Computed values

| crystal | space group | case | method | remark | theoretical smallest direct gap [eV] | lab value |
|---|---|---|---|---|---|---|
| ordered Sc0.25In0.75N | No. 156 | +1.6% biaxial strain in the (0001) plane | DFT-HSE06 | - | 1.560 | - |
| tin silicide (SnSi11) | No. 8 | -2.25% uniaxial strain along [001] | GFN1-xTB (tight binding) | - | 0.438 | - |
| KYSn2O6 | Amm2 | - | HSEsol | - | 3.883 | - |
| gold bismuth chloride (AuBiCl4) | No. 65 | at 6 GPa | HSE06@PBE | - | 2.109 | - |
| cuprite Cu2O | - | +1.5% uniaxial strain along [001] | PBE+D3(BJ) | - | 0.515 | unstrained Cu2O (Pn-3m): band gap = 2.1 eV (direct) |
| yttrium niobium oxide (YNbO4) | No. 115 | at 12 GPa | GW (G0W0 from PBE) | - | 3.201 | YNbO4 (C2/c) at ambient pressure: band gap = 4.4 eV (transmittance) |
| β-BiI | - | +3% uniaxial strain along [100] | DFT (LDA) | - | 0.559 | BiI (C2/m): band gap = 0.14 eV (ARPES on cleaved) |
| GeSe | No. 186 | - | DFT-PBE | - | 1.177 | GeSe (orthorhombic layered, Pnma): smallest direct gap = 1.21 eV (300 K, photoreflectance) |
| monoclinic AlGaO3 | - | -3% uniaxial strain along [010] | DFT-PBEsol | - | 3.256 | AlGaO3 (alloy, R-3c): band gap = 6.45 eV (film, XPS energy-loss onset) |
| ordered Si0.5Ge0.5 | No. 8 | +2% biaxial strain in the (001) plane | DFT-HSE06 | - | 1.014 | - |
| magnesium aluminum oxide (MgAl2O4) | No. 160 | - | HSE06@PBE | - | 6.226 | - |
| w-AlN | - | +1.6% biaxial strain in the (11-20) plane | PBE+D3 | - | 4.093 | unstrained AlN (adamantine, P63mc): band gap = 6.2 eV (300 K) |
| tetragonal O2Zr | - | +1% uniaxial strain along [110] | GW (G0W0 from PBE) | - | 5.592 | O2Zr (tetragonal, P42/nmc): smallest direct gap = 5.87 eV (film, nanostructure, 5 nm layers in Al2O3 nanolaminate, Al2O3 absorption subtracted, optical transmission and reflection) |
| B4 OZn | - | - | GW (G0W0 from PBE) | - | 1.965 | band gap = 3.3 eV (adamantine, 300 K) |
| AlBInN3 | No. 156 | - | HSE06@PBE | - | 1.149 | - |
| GeS | No. 160 | +1.5% biaxial strain in the (0001) plane | GW (G0W0 from PBE) | doubtful: the step to a band edge, which was taken from another method's bands, may not hold here | 0.212 | unstrained GeS (Pnma): smallest direct gap = 1.7 eV (single crystal, 20 K, photoreflectance) |
| 1T-Se2Sn | No. 164 | - | PBE0 | - | 2.090 | smallest direct gap = 1.97 eV (CdI2 type, single crystal, 77 K, allowed direct transitions, optical absorption edge) |
| 4H-CSi | - | +1.5% biaxial strain in the (0001) plane, other dimensions held | DFT (LDA) | - | 3.329 | unstrained CSi (3C, F-43m): smallest direct gap = 6.0 eV (298 K) |
| InGaAlP3 | Imm2 | +3% biaxial strain in the (001) plane, other dimensions held | HSE06@PBE | - | 1.960 | - |
| Al2As2Ga2PSb | No. 39 | -3% biaxial strain in the (010) plane | DFT-HSE06 | - | 1.100 | - |
| zinc indium scandium oxide (Zn4InScO7) | No. 194 | - | DFT-PBE | - | 1.242 | - |
| spinel Mg2O4Si | - | -3% biaxial strain in the (001) plane | DFT-PBEsol | - | 5.175 | unstrained Mg2O4Si (forsterite, Pnma): band gap = 8.8 eV (298 K, approximate value) |
| BaCaCl2F2 | No. 99 | - | GW (G0W0 from LDA) | - | 7.876 | - |
| 15R-SZn | - | -3.6% uniaxial strain along [11-20] | mBJ | - | 3.693 | unstrained SZn (zincblende, F-43m): band gap = 3.68 eV (300 K) |